DFT (PBEsol) predicts that ordered Ba0.5Ca0.5 [P6_3/mmc, No. 194] has a ρ(300 K) of 46.7 μΩ·cm.
r2SCAN meta-GGA predicts that L12 Pt3Cd has a ρ(300 K) of 12.8 μΩ·cm.
DFT (PBEsol) predicts that LaNiAl [P4/nmm, No. 129] has a ρ(300 K) of 49.9 μΩ·cm.
r2SCAN meta-GGA predicts that MgTiZnPt [F-43m] has a ρ(300 K) of 64.5 μΩ·cm.
DFT (PBEsol) predicts that La2CuSi3 [P-6m2] has a ρ(300 K) of 41.8 μΩ·cm.
DFT (PBEsol) gives ScZn2Ge [P4/mmm, No. 123] a ρ(300 K) of 9.7 μΩ·cm.
r2SCAN meta-GGA predicts that Ti2VSn [P4/mmm] (on the lattice of Ti2TaSn) has a ρ(300 K) of 62.6 μΩ·cm.
r2SCAN meta-GGA predicts that YPd5Ge [P4/mmm] has a ρ(300 K) of 6.2 μΩ·cm.
DFT (PBEsol) gives Ta3Al5 [Fmm2] a ρ(300 K) of 99.9 μΩ·cm.
r2SCAN meta-GGA predicts that CaY2P [R-3m, No. 166] has a ρ(300 K) of 58.5 μΩ·cm.
r2SCAN meta-GGA predicts that Ni6Zn2N [Fm-3m, No. 225] has a ρ(300 K) of 34.8 μΩ·cm.
r2SCAN meta-GGA predicts that Ti3Ru4Al [Pmmm, No. 47] has a ρ(300 K) of 7.7 μΩ·cm.
r2SCAN meta-GGA predicts that SrAu2Ga [R-3m] has a ρ(300 K) of 18.3 μΩ·cm.
DFT (PBEsol) predicts that V4ZnC2P [P-6m2, No. 187] (on the lattice of V4AlC2P) has a ρ(300 K) of 31.4 μΩ·cm.
DFT (PBEsol) predicts that SrPdGa3 [I4mm, No. 107] (on the lattice of SrPdAl3) has a ρ(300 K) of 17.4 μΩ·cm.
DFT (PBEsol) gives NbMoN2 [Pmc2_1, No. 26] a ρ(300 K) of 23.1 μΩ·cm.
DFT (PBEsol) gives orthorhombic OsB2 a ρ(300 K) of 25.3 μΩ·cm. In the lab, it shows a resistivity of 36 μΩ cm (orthorhombic, ceramic, 300 K, four-probe ac resistivity).
DFT (PBEsol) predicts that Ta2ZrMoP4 [Pmm2, No. 25] (remark: doubtful) has a ρ(300 K) of 40.3 μΩ·cm.
r2SCAN meta-GGA predicts that TaZn2 [I4/mmm, No. 139] has a ρ(300 K) of 9.7 μΩ·cm.
DFT (PBEsol) predicts that HfRh2Zn [Pmmm] (on the lattice of TaRh2Zn) has a ρ(300 K) of 7.7 μΩ·cm.
DFT (PBEsol) gives CaLaIrCu [Amm2, No. 38] a ρ(300 K) of 24.4 μΩ·cm.
DFT (PBEsol) gives Mo4InC2As [P-6m2, No. 187] (on the lattice of V4InC2As) a ρ(300 K) of 38.2 μΩ·cm.
r2SCAN meta-GGA predicts that LuYPd4Al2 [P-6m2, No. 187] has a ρ(300 K) of 15.2 μΩ·cm.
r2SCAN meta-GGA predicts that LaInAlGe2 [P3m1, No. 156] has a ρ(300 K) of 40.4 μΩ·cm.
r2SCAN meta-GGA gives BaPtZn2Si [I4mm] (on the lattice of BaPtZn2Ge) a ρ(300 K) of 26.1 μΩ·cm.
r2SCAN meta-GGA gives MgSc2Ir [Fm-3m, No. 225] a ρ(300 K) of 46.3 μΩ·cm.
DFT (PBEsol) gives PtNiGeSi [Pmn2_1, No. 31] a ρ(300 K) of 18.5 μΩ·cm.
r2SCAN meta-GGA predicts that RuAgCu2 [Pmm2, No. 25] has a ρ(300 K) of 14.5 μΩ·cm.
r2SCAN meta-GGA gives YNi2Zn [P6_3/mmc, No. 194] a ρ(300 K) of 18.0 μΩ·cm.
DFT (PBEsol) predicts that Hf2Ti4CN5 [P3m1, No. 156] has a ρ(300 K) of 21.6 μΩ·cm.
DFT (PBEsol) gives YAg2In4 [P4/mmm] (on the lattice of ScAg2In4) a ρ(300 K) of 17.7 μΩ·cm.
DFT (PBEsol) predicts that ZrAuCuIn [F-43m, No. 216] has a ρ(300 K) of 27.1 μΩ·cm.